Simulation summary

Task: estimate the r²SCAN result for the (01-18) surface plane of AlCdSbTe in #160.
Answer: surface energy per unit area 0.43 J/m²

Q: What does r2SCAN+rVV10 give for the (111) surface plane of InNa3S3 in #15?
A: The surface energy per unit area is 0.41 J/m².

Q: What does r²SCAN give for the (10-2) surface plane of La4Ra3O9 in #9?
A: The surface energy per unit area is 0.72 J/m².

Task: estimate the r2SCAN+rVV10 result for ZnGeBiAs in #160.
Answer: E_form 0.15 eV per atom

Task: estimate the r²SCAN result for ReSc3O in #63.
Answer: crystal density 6.91 g cm⁻³, decomposition energy (negative if stable) 94 meV per atom, cohesion energy 5.80 eV per atom and electronic density of states at the Fermi level N(E_F) 0.43 per eV per atom

Q: What does the study of adsorption in HSE06 (starting from r2SCAN+rVV10's structures) give for the (001) surface plane of CrP2O7 in #4?
A: The energy of adsorption of CO from the Heyd–Scuseria–Ernzerhof (HSE06) functional is -0.75 eV.

Q: What does r²SCAN give for wurtzite InN in P63mc?
A: The atomic volume is 15.6 Å3/atom.
In the lab, it shows a volume of 15.39 Å³/atom (diffraction).

Q: What does r²SCAN give for Mg16B144AsN15 in #160 (NSP calculation)?
A: The E_form is -0.41 eV per atom.

Q: What does r²SCAN give for TcMn2C in Pnma?
A: The E_form is 0.01 eV per atom.

Q: What does r2SCANh give for Ti3Zr4Pb9O24 in #107 (NSP calculation)?
A: The E_form is -2.42 eV per atom.

Q: What does r²SCAN give for GaFeMgO4 in #91?
A: The crystal density is 4.91 g cm⁻³, the decomposition energy (negative if stable) is 27 meV per atom and the cohesion energy is 5.15 eV per atom.

Q: What does r2SCANh give for In24GaAl7N32 in P1?
A: The magnetization M is 0.00 μ_B/atom.

Q: What does HSE give for trirutile MgSb2O6?
A: The atomic volume is 11.2 Å3/atom.
In experiments on it, the volume is 10.97 Å³/atom (diffraction).

Q: What does r²SCAN give for HgBeGe2As4 in #82?
A: The compression modulus is 69 GPa.

Q: What does r²SCAN give for Al2Zn15Y2 in #166?
A: The shear modulus is 67 GPa and the elastic modulus (E) is 162 GPa.

Q: What does r²SCAN give for Mo3WSc17O36 in #1?
A: The computed band gap is 0.63 eV.

Task: estimate the r²SCAN result for GaFeMn in #194.
Answer: maximum magnetic moment on an individual atom 3.50 Bohr magnetons, magnetic polarization J 1.75 T, magnitude of the spin polarization at the Fermi level 70 % and energy of the lowest non-ferromagnetic order relative to the ferromagnetic state 29 meV per magnetic atom

Task: estimate the r2SCAN+rVV10 result for La5Ge2Bi2 in Cmce.
Answer: atomic volume 32.1 Å3/atom

Q: What does HSE give for TaKO3 in #221?
A: The computed minimum direct energy gap is 4.23 eV and the computed SOC-corrected band gap is 3.44 eV.
Experiment gives it a smallest direct gap of 4.35 eV (single crystal, spectroscopic ellipsometry) and a band gap of 3.5 eV (perovskite).

Q: What does r²SCAN give for Mn5Ge in P21/m?
A: The crystal density is 6.69 g cm⁻³, the decomposition energy (negative if stable) is 43 meV per atom, the cohesion energy is 3.40 eV per atom and the electronic density of states at the Fermi level N(E_F) is 0.66 per eV per atom.

Q: What does r²SCAN give for the (010) surface plane of OsW2B2 in #58?
A: The surface energy per unit area is 2.84 J/m².

Task: estimate the r²SCAN result for Fe64MnSi63 in #221.
Answer: atomic volume 10.2 Å3/atom

Task: estimate the band alignment (HSE06, as a correction to r2SCAN+rVV10) result for the (001) surface plane of Mg4CsP3 in #123 (atoms: as cut, against: water).
Answer: HER driving force of conduction-band electrons at pH 7 from HSE06 4.13 eV, VBM offset below the O₂/H₂O redox level at pH 7 (HSE06) -3.33 eV and limiting driving force for water splitting at pH 7 (HSE06) -3.33 eV

Q: What does r²SCAN give for the (21-30) surface plane of calciotantite (Ta4CaO11)?
A: The surface energy per unit area is 1.26 J/m².